DFT results

Crystal; Symmetry; System; Theory; Remark; Result; experimental value
Al2CoTi; No. 225; -; PW91; -; volume 13.9 Å³/atom; -
B6Mn2Ti; No. 166; -; PBE; -; magnetic moment 0.45 μB/atom; -
Mg2STe; No. 123; at a pressure of 8 GPa; GW (G0W0@PBE); -; calculated band gap 2.05 eV; -
CdHgTe2; No. 156; -3% [11-20] uniaxial strain, lateral dimensions fixed; r²SCAN; without LO-TO splitting; highest zone-center phonon 148 cm-1; -
Ag3Na5O4; No. 139; -; PBE; -; electron effective mass 0.72 m_e; -
Heusler Co2MnSi; -; -; RPBE; -; magnetic moment 1.25 μB/atom; saturation moment per atom = 1.268 μB (L2_1 full Heusler, 4 K, neutron diffraction)
Si2Sn; No. 12; at the lattice parameters of GeSi2; LAK; -; density of states within about 0.4 eV of the Fermi level 0.086 states/eV per atom; -
AsK3Li3P; No. 160; -; WC; -; calculated smallest direct gap 1.236 eV; -
Al3As5In3P; No. 156; -; PBE; -; "lattice constant a 4.174 Å; lattice constant c 20.61 Å; density 4.437 g/cm³; mean distance to the nearest neighbour 2.507 Å"; -
CoNbF7; P21/m; -; PBE+U; -; magnetic moment 0.33 μB/atom; -
Bi2FeO6Ru; No. 12; at a pressure of 1.5 GPa; HSE03; -; calculated band gap 0.00 eV; -
BiCu; No. 194; [1-100] axis strained uniaxially by +3.6%; PBE; -; volume 22.2 Å³/atom; -